Computed values

We ran DFT-PBEsol on Cr2FeNRh [P4/mmm, tetragonal] (remark: doubtful) and found that its near-Fermi-level density of states (DOS, window half-width ≈ 0.4 eV) is 1.140 states/eV per atom, its degree of spin polarisation around E_F is 17.43 % and its highest spin magnetic moment among all atomic sites is 1.357 Bohr magnetons.
We ran SCAN on Cu6BiAsS8 [F-43m] and found that its near-Fermi-level density of states (DOS, window half-width ≈ 0.4 eV) is 0.486 states/eV per atom.
When Y substituting for Zr in ZrPtGa [P-62c] (1 in 12) is calculated with DFT-HSE06, the near-Fermi-level density of states (DOS, window half-width ≈ 0.4 eV) is 0.269 states/eV per atom.
We ran HISS on a Sb dopant on a Cu site in CuPt7 [Fm-3m, cubic] (sublattice concentration 1/4) (remark: doubtful) and found that its near-Fermi-level density of states (DOS, window half-width ≈ 0.4 eV) is 0.752 states/eV per atom.
When Fe4Ge2Lu [P42/mnm, tetragonal] is calculated with DFT-r2SCAN, the near-Fermi-level density of states (DOS, window half-width ≈ 0.4 eV) is 0.683 states/eV per atom, the degree of spin polarisation around E_F is -23.30 % and the highest spin magnetic moment among all atomic sites is 2.364 Bohr magnetons. As measured, it has an ordered moment of 0.44 μB (for Fe, in the low-temperature orthorhombic phase, by neutron diffraction).
We ran DFT (LDA) on a La dopant on an Y site in In2YZn [P4/mmm, tetragonal] (sublattice concentration 1/8) and found that its near-Fermi-level density of states (DOS, window half-width ≈ 0.4 eV) is 0.402 states/eV per atom.
When a neutral vacant Pd site (next to 2 Ga, 2 Ge and 7 Pd) in Ga2GePd8 [Immm, orthorhombic] (33-atom supercell) is calculated with HSE12s, the near-Fermi-level density of states (DOS, window half-width ≈ 0.4 eV) is 0.271 states/eV per atom.
When Co substituting for Si in Pd3Ni3GeSi2 [P31m] (1 in 6) is calculated with DFT-r2SCAN, the near-Fermi-level density of states (DOS, window half-width ≈ 0.4 eV) is 0.354 states/eV per atom, the degree of spin polarisation around E_F is -12.47 %, the cell spin magnetic moment is 3.29 Bohr magnetons and the highest spin magnetic moment among all atomic sites is 2.219 Bohr magnetons.
We ran TM on a neutral vacant Cu site (next to 8 Ag and 4 Cu) in Ag5Cu3 [Cm, monoclinic] (32-atom supercell) and found that its near-Fermi-level density of states (DOS, window half-width ≈ 0.4 eV) is 0.293 states/eV per atom.
When a Ce dopant on a La site in Ga5LaPd [P4/mmm, tetragonal] (sublattice concentration 1/4) is calculated with DFT-PBEsol, the near-Fermi-level density of states (DOS, window half-width ≈ 0.4 eV) is 0.528 states/eV per atom.
When a Cl dopant on a C site in CHf3Sb [Cmcm, orthorhombic] (sublattice concentration 1/6) is calculated with DFT-PBEsol, the near-Fermi-level density of states (DOS, window half-width ≈ 0.4 eV) is 0.402 states/eV per atom.
When a neutral Mo vacancy in Ta3Mo [Fm-3m] (32-atom cell) is calculated with MS0, the near-Fermi-level density of states (DOS, window half-width ≈ 0.4 eV) is 1.053 states/eV per atom.
We ran SCAN+rVV10 on a neutral Ca-on-Mg antisite defect in Ca4Mg3 [R-3, rhombohedral] (28-atom supercell) and found that its near-Fermi-level density of states (DOS, window half-width ≈ 0.4 eV) is 0.874 states/eV per atom.
When Sc2Rh3Sn2 [Cm] is calculated with DFT-PBEsol, the near-Fermi-level density of states (DOS, window half-width ≈ 0.4 eV) is 0.437 states/eV per atom.
When a neutral Ag vacancy in AgCuIn2Bi2 [F222] (36-atom cell) is calculated with rev-vdW-DF2, the near-Fermi-level density of states (DOS, window half-width ≈ 0.4 eV) is 0.404 states/eV per atom.
We ran DFT-HSE06 on a Pt dopant on a Nb site (12-fold site) in Nb5Se4 [I4/m, tetragonal] (20% Pt substitution) and found that its near-Fermi-level density of states (DOS, window half-width ≈ 0.4 eV) is 0.405 states/eV per atom.
We ran DFT-HSE06 on a neutral Zr-on-Sc antisite in ScZr2Fe [P4mm] (32-atom cell) and found that its near-Fermi-level density of states (DOS, window half-width ≈ 0.4 eV) is 0.585 states/eV per atom.
We ran DFT (LDA) on Hf4FeSi [P4/mcc] and found that its near-Fermi-level density of states (DOS, window half-width ≈ 0.4 eV) is 1.030 states/eV per atom.
We ran r2SCAN+SOC on Al2CaPt7Sr2 [C2/m, monoclinic] and found that its near-Fermi-level density of states (DOS, window half-width ≈ 0.4 eV) is 0.393 states/eV per atom.
When AlMgZr [P-62m, hexagonal] is calculated with DFT-HSE06, the near-Fermi-level density of states (DOS, window half-width ≈ 0.4 eV) is 0.433 states/eV per atom.
When TiFeH [Pmma] is calculated with r2SCAN+rVV10 (remark: doubtful: the cells may be in different spin or electronic states, so their differences needn't come from the stated change), the near-Fermi-level density of states (DOS, window half-width ≈ 0.4 eV) is 0.536 states/eV per atom.
When CaInMg [Pnma, orthorhombic] is calculated with DFT-r2SCAN, the near-Fermi-level density of states (DOS, window half-width ≈ 0.4 eV) is 0.567 states/eV per atom.
When a neutral La vacancy in La2AuZnSi2 [P-6m2] (24-atom cell) is calculated with DFT-r2SCAN, the near-Fermi-level density of states (DOS, window half-width ≈ 0.4 eV) is 0.451 states/eV per atom.
We ran DFT (LDA) on CN2Nb2W [P-6m2, hexagonal] and found that its near-Fermi-level density of states (DOS, window half-width ≈ 0.4 eV) is 0.260 states/eV per atom.
When a Ge dopant on an Al site (next to 2 Ir and 6 Rh) in Al6IrRh5 [C2/m, monoclinic] (sublattice concentration 1/18) is calculated with DFT (LDA), the near-Fermi-level density of states (DOS, window half-width ≈ 0.4 eV) is 0.399 states/eV per atom.
We ran DFT-r2SCAN on a Li dopant on an Ag site in Ag6BaSr2 [P6/mmm, hexagonal] (sublattice concentration 1/18) and found that its near-Fermi-level density of states (DOS, window half-width ≈ 0.4 eV) is 0.407 states/eV per atom.
We ran DFT-r2SCAN on Au substituting for Ag (site 3 of 4) in Ag4Cu5 [P3m1] (25% Au) and found that its near-Fermi-level density of states (DOS, window half-width ≈ 0.4 eV) is 0.278 states/eV per atom.
When Cu2GeHgSe2Te2 [Fmm2, orthorhombic] is calculated with DFT-PBEsol, the near-Fermi-level density of states (DOS, window half-width ≈ 0.4 eV) is 0.169 states/eV per atom.
When a neutral Au-on-In antisite defect (site 1 of 5) in Au3In5Sn [P3m1, trigonal] (36-atom supercell) is calculated with MGGAC, the near-Fermi-level density of states (DOS, window half-width ≈ 0.4 eV) is 0.346 states/eV per atom.
When an In dopant on a Sn site in Ir2NiSc3Sn3 [P-62m, hexagonal] (16.7% In substitution) is calculated with r2SCAN+rVV10, the near-Fermi-level density of states (DOS, window half-width ≈ 0.4 eV) is 0.377 states/eV per atom.
We ran DFT-PBEsol on a neutral vacant Pt site (14-fold site) in Pt3Ti5 [P-4m2, tetragonal] (32-atom supercell) and found that its near-Fermi-level density of states (DOS, window half-width ≈ 0.4 eV) is 0.988 states/eV per atom.
When GeMoV6 [Pm-3, cubic] is calculated with DFT-PBEsol, the near-Fermi-level density of states (DOS, window half-width ≈ 0.4 eV) is 0.960 states/eV per atom.